## Fe3Al2Ge (iron aluminum germanide) in P63/mmc, Ru_Fe, substituted fraction x = 1/18
DFT-PBEsol results
substitution energy: 0.26 eV

## MgHgZnS3 in Imm2, (010) surface, 4.0 Å film
hybrid DFT (HSE06) results
surface energy: 0.32 J/m²

## Ca-Ir-Ga compound Ca3Ir2Ga in R-3c, neutral Va_Ir, calculated in a cell of 24 atoms
DFT (r2SCAN) results
largest shift of a host atom: 0.167 Å

## Ge3Si3N8 in P3, neutral Ge vacancy (site 1 of 2), 28-atom cell
r2SCANh results
calculated widest gap near the Fermi level: 2.078 eV
calculated gap between filled and empty levels: 1.017 eV
net spin moment of the cell: 4 μB
largest spin moment on one atom: 0.691 μB

## TaMoSe4 (tantalum molybdenum selenide) in Pm, isolated sheet, 1L
r2SCAN+D3(BJ) results
energy of formation: -0.73 eV per atom

## Mn2LaSiN in Cmcm
DFT-PBEsol results
remark: not the ground state; without LO-TO splitting
top optical phonon: 610 cm⁻¹

## zircon (ZrSiO4), Pd_Si, substituted fraction x = 1/6
hybrid DFT (HSE06) results
calculated widest gap near the Fermi level: 2.688 eV
calculated gap between filled and empty levels: 2.226 eV
experimental value: undoped ZrSiO4 (I41/amd): band gap 7.1 eV (estimate from synchrotron-excited luminescence spectra)

## strontium gallate in I-42d, neutral Va_O, 28-atom cell, chemical potentials of the pure elements
DFT (r2SCAN) results
defect formation energy: 4.74 eV

## Ni-Cu-Al compound NiCu2Al3 in P4/mmm
r2SCAN+rVV10 results
energy of formation: -0.37 eV per atom

## Sr-Ag-Ga compound Sr2AgGa in P4/mmm, (110)-oriented surface, film thickness 5.4 Å
hybrid DFT (HSE06) results
calculated band gap: 0.00 eV

## SrVZnF6 in P312
DFT-PBEsol results
net moment: 0.33 μB per atom

## Sr5PtAg2 in P-1, Pd substituting for Pt, 1 in 4
DFT (r2SCAN) results
substitution energy: 0.81 eV

## Li2Mn2TiSe6 in P-31m
MS1 results
density of states within about 0.4 eV of the Fermi level: 0.363 states/eV per atom
spin polarisation near the Fermi level: 93.15 %
largest spin moment on one atom: 3.926 μB

## Sr-Co-Ni compound SrCoNi2 in R-3m, (11-20)-oriented surface, film thickness 8.0 Å
mBEEF results
remark: doubtful: it includes the strain energy of another functional's geometry
surface energy: 1.25 J/m²

## Mn-Re-Ir compound MnReIr8 in P4/m
DFT-PBEsol results
density of states within about 0.4 eV of the Fermi level: 0.885 states/eV per atom
spin polarisation near the Fermi level: -0.13 %
shear modulus (Hill average): 220.2 GPa
Young's modulus (Hill average): 545.2 GPa
highest zone-centre vibration of the computed cell: 225.6 cm⁻¹
largest spin moment on one atom: 2.414 μB

## Fe-Co-Pd compound FeCo3Pd2 in P3m1
DFT (LDA) results
calculated band gap: 0.00 eV

## Y4Al3GaO12 (yttrium aluminum gallium oxide) in P-1
HLE16 results
mean electron mass: 1.41 electron masses

## Cr-Ru compound CrRu2 in P63/mmc, (10-10)-oriented surface, film thickness 14.2 Å
DFT (r2SCAN) results
remark: doubtful: the run may have ended in a false, metastable or unconverged electronic or spin state
density of states within about 0.2 eV of the Fermi level: 0.870 states/eV per atom
spin polarisation near the Fermi level: 9.82 %
largest spin moment on one atom: 1.387 μB

## In7NP6 in Imm2, neutral In vacancy (site 4 of 4), 28-atom cell
hybrid DFT (HSE06) results
remark: doubtful: the moment doesn't fit the electron count, so bands are partly filled on this k-mesh
calculated gap between filled and empty levels: 0.000 eV
net spin moment of the cell: 1.25 μB
largest spin moment on one atom: 0.589 μB

## Hf-Zn-Sn compound Hf6ZnSn2 in P-62m, (10-10)-oriented surface, film thickness 19.8 Å
MS1 results
work function: 3.98 eV

## Eu2CN2Cl2 in C2/m, (010)-oriented surface, film thickness 10.3 Å
hybrid DFT (HSE06) results
net moment: 2.00 μB per atom

## Mn-Au-Ag compound MnAu12Ag3 in P4/mmm, In_Ag (site 1 of 2), substituted fraction x = 1/6
vdW-DF2 results
density of states within about 0.4 eV of the Fermi level: 0.319 states/eV per atom
spin polarisation near the Fermi level: -13.81 %
net spin moment of the cell: 8.738 μB
largest spin moment on one atom: 4.183 μB

## MgZn2S3 (magnesium zinc sulfide) in P63mc, neutral Mg_i, 36-atom cell, chemical potentials of the pure elements
DFT (r2SCAN) results
defect formation energy: 2.20 eV

## dolerophanite (Cu2SO5)
DFT (r2SCAN) results
lattice constant a: 9.363 Å
lattice constant b: 6.277 Å
lattice constant c: 7.671 Å
β of the conventional cell: 122.4 °
experimental value: a = 9.355, b = 6.312, c = 7.628 Å (monoclinic dolerophanite, C2/m setting, x-ray diffraction, on the paper's own axes)